Compound	Space group	Case	Theory	Result	experimental value
Tl2MnF5·H2O	Cmcm	-	r²SCAN+U+rVV10	density 6.33 g/cm³; energy above competing phases -18 meV/atom	-
monoclinic MoK2Cl6	C2/m, No. 12	-	r²SCAN+U+rVV10	magnetic moment 0.00 μB/atom	-
orthorhombic MnBaP2	Amm2, No. 38	-	r²SCAN	magnetic moment 0.00 μB/atom	-
orthorhombic ZrCrOF5	Cmcm, No. 63	-	GGA-PBE	formation energy -3.05 eV/atom	-
CsCa(CO3)F	P-62m	-	r²SCAN	density 3.70 g/cm³; energy above competing phases -28 meV/atom; cohesive energy 5.44 eV/atom	-
tetragonal Mn2NaSbPo	I41md, No. 109	-	r²SCAN	formation energy -0.46 eV/atom	-
monoclinic OsLa2Ca7	P21/m, No. 11	-	r²SCAN	volume 40.9 Å³/atom	-
rhombohedral Co3FeNb2	R-3m, No. 166	-	DFT-LDA	largest atomic moment 0.95 μB; magnetisation 0.25 T; size of the spin polarisation at Fermi level 13 %; lead of parallel spins over the best other order 8 meV per magnetic atom	-
BiCrO3	R3c	-	r²SCAN	density 8.62 g/cm³; energy above competing phases 21 meV/atom; cohesive energy 4.70 eV/atom	BiCrO3 (perovskite, C2/c): density = 8.715 g/cm³ (from unit-cell volume)
rhombohedral CsH3F4	R3c, No. 161	-	an optimally tuned hybrid (PBE-based, with a spin-orbit correction)	theoretical excess of the least direct gap over the band gap, by the optimally tuned hybrid 0.00 eV	-
Mg2GeO3(TeO3)	R-3	-	r²SCAN+rVV10	density 4.74 g/cm³; energy above competing phases 47 meV/atom; cohesive energy 4.87 eV/atom	-
tetragonal Mg2BaP2	I4/mmm, No. 139	-	r²SCAN+rVV10	magnetic moment 0.00 μB/atom	-
sapphire (Al2O3)	-	-	diffusion Monte Carlo on cohesion (with LDA's fixed nodes, against r²SCAN)	correction by diffusion Monte Carlo to the cohesive energy 0.01 eV per atom	-
monoclinic ScKBr4	P21/c, No. 14	-	r²SCAN	volume 33.6 Å³/atom	-
monoclinic Ti2LuSe4	C2/m, No. 12	-	r²SCAN	volume 22.2 Å³/atom	-
GaCr4Se8	F-43m	-	GGA-PBE	largest atomic moment 2.68 μB; magnetisation 0.45 T; size of the spin polarisation at Fermi level 98 %; lead of parallel spins over the best other order 24 meV per magnetic atom	-
BaPd3H6	P6/mmm	-	r²SCAN	formation energy -0.28 eV/atom	-
NaLiHgO2	P4/nmm	-	r²SCAN	magnetic moment 0.00 μB/atom	-
tetragonal CoFeCrGe	I-4m2, No. 119	-	r²SCAN	shear modulus 91 GPa; Young's modulus 230 GPa	-
tetragonal SrCsTeCl	P4/mmm, No. 123	-	r²SCAN+rVV10	magnetic moment 0.00 μB/atom	-
BaS2O7	C2	-	HSE	theoretical least direct gap 7.03 eV; density 3.57 g/cm³; energy above competing phases 43 meV/atom	-
Li4Ti3Cl8	R3m	no spin	r²SCAN	shear modulus 27 GPa; Young's modulus 66 GPa	-
Zr2Ir2SnSe	I-42d	-	GGA-PBE	volume 20.8 Å³/atom	-
tetragonal LuOI	P4/nmm, No. 129	-	r²SCANh	theoretical band gap 4.27 eV	-
trigonal ordered SmMg1.5Cd0.5	P-3m1, No. 164	-	r²SCAN	density 5.20 g/cm³; energy above competing phases 24 meV/atom; states at Fermi level 0.75 per eV per atom	-
monoclinic Tl4CsF5	C2/m, No. 12	-	r²SCAN	formation energy -2.03 eV/atom	-
Heusler InAu2Lu	-	-	GGA-PBE	volume 20.8 Å³/atom	volume = 19.84 Å³/atom (diffraction)
orthorhombic Cs2S3	Cmc21, No. 36	-	r²SCAN+rVV10	volume 33.4 Å³/atom	volume = 34.21 Å³/atom (diffraction)
Li2VIO7	P-1	-	r²SCAN+U	density 3.86 g/cm³	-
Cu2PO4	I-42m	-	vdW-DF3-opt2	volume 11.8 Å³/atom	-
hexagonal FeRbO2	P63/mmc, No. 194	-	r²SCAN	formation energy -1.77 eV/atom	-
NaRu2P2	I4/mmm	-	r²SCAN	formation energy -0.70 eV/atom	-